Computed values

Within GGA-PBEsol, Na2BaFeV2O8 (P-3m1) is found to have a mean atomic volume of 13.2 Å³/atom. As measured, it has a volume of 13.65 Å³/atom (293 K, diffraction).
Within PET-OMAD-S (machine-learned potential), Hf4AuZnC2 (P-6m2) is found to have a mean atomic volume of 15.9 Å³/atom.